DFT results

orthorhombic Ti₃Pd₂PtGe₂Si (Amm2, no. 38) was studied in r2SCAN meta-GGA (remark: doubtful: the average over energy may be far from the value at the Fermi level itself, and can even change the other way), where its DOS within ~0.4 eV of EF equals 0.594 states/eV per atom.

Within r2SCAN-L, a neutral Pd vacancy (next to 8 Pd and 4 Te) in TaPd6Te (P4/mmm) (32-atom cell) is found to have a DOS within ~0.4 eV of EF of 0.526 states/eV per atom.

Within DFT-LDA, neutral antisite Ge on the Sn sublattice (site 1 of 2) in rhombohedral Ge₂Si₅C₅Sn₂ (R3m, no. 160) (42-atom host supercell) is found to have a DOS within ~0.4 eV of EF of 0.128 states/eV per atom.

B substituting for N in δ-WN (P-6m2) (1 in 18) was studied in r2SCAN meta-GGA, where its DOS within ~0.4 eV of EF equals 0.465 states/eV per atom.

hexagonal MnRhAs (P6₃mc, no. 186) was studied in r2SCAN meta-GGA, where its DOS within ~0.4 eV of EF equals 0.403 states/eV per atom, its near-EF spin polarization equals 13.48 % and its maximum local spin moment equals 3.944 Bohr magnetons. Measurements on MnRhAs (hexagonal Fe2P-type, P-62m) find an ordered moment of 3.55 μB (for Mn, 6 K, neutron diffraction).

Within optB88-vdW, a substitutional As impurity at the P site (next to 3 Ru and 6 Zr) in trigonal ZrRuP (P31m, no. 157) (1 in every 9 substituted) (remark: doubtful: the average over energy may be far from the value at the Fermi level itself, and can even change the other way) is found to have a DOS within ~0.4 eV of EF of 0.523 states/eV per atom.

Within DFT-LDA, a neutral Pt vacancy (next to 3 Co, 7 Ni and 2 Pt) in Co2Pt3Ni4 (C2/m) (36-atom cell) is found to have a DOS within ~0.4 eV of EF of 1.345 states/eV per atom, a near-EF spin polarization of -49.28 %, a net spin magnetic moment per cell of 28.47 Bohr magnetons and a maximum local spin moment of 1.825 Bohr magnetons.

Within r2SCAN-L, neutral antisite Hf on the Rh sublattice in tetragonal Hf₂RhNiCu₂Al₂ (P4̄m2, no. 115) (32-atom host supercell) is found to have a DOS within ~0.4 eV of EF of 0.579 states/eV per atom.

A substitutional Lu impurity at the Sc site (site 2 of 3) in trigonal Sc₃HfC₂Sb₂ (P3m1, no. 156) (1 in every 12 substituted) was studied in GGA-PBEsol, where its DOS within ~0.4 eV of EF equals 0.420 states/eV per atom.

tetragonal NbPt₃ (I4/mmm, no. 139) was studied in r2SCAN meta-GGA, where its DOS within ~0.4 eV of EF equals 0.511 states/eV per atom.

A substitutional Cu impurity at the Mg site (next to 9 In and 3 Mg) in hexagonal Mg₄In₃ (P6₃/m, no. 176) (1 in every 16 substituted) was studied in HSE06 hybrid DFT, where its DOS within ~0.4 eV of EF equals 0.350 states/eV per atom.

Within r2SCAN+rVV10, hexagonal Zr₅InPb₃ (P6₃/mcm, no. 193) is found to have a DOS within ~0.4 eV of EF of 0.639 states/eV per atom.

Within HISS, the neutral Ge vacancy (site 13 of 13) in monoclinic ordered Sn₀.₅Ge₆.₅C (Cm, no. 8) (48-atom host supercell) (remark: doubtful: a label or description may not fit the structure that was computed) is found to have a DOS within ~0.4 eV of EF of 0.132 states/eV per atom.

Within r2SCAN meta-GGA, monoclinic Ti₂IrO₅ (C2/m, no. 12) is found to have a DOS within ~0.4 eV of EF of 0.275 states/eV per atom, a near-EF spin polarization of 93.14 % and a maximum local spin moment of 0.428 Bohr magnetons.

The neutral Al vacancy (next to 6 Al and 6 Zr) in trigonal Zr₂Ta₂AlC₃ (P3m1, no. 156) (48-atom host supercell) was studied in r2SCAN meta-GGA, where its DOS within ~0.4 eV of EF equals 0.399 states/eV per atom.

A neutral Rh vacancy (10-fold site) in Rh5In7 (I4mm) (36-atom cell) was studied in r2SCAN+SOC, where its DOS within ~0.4 eV of EF equals 0.535 states/eV per atom.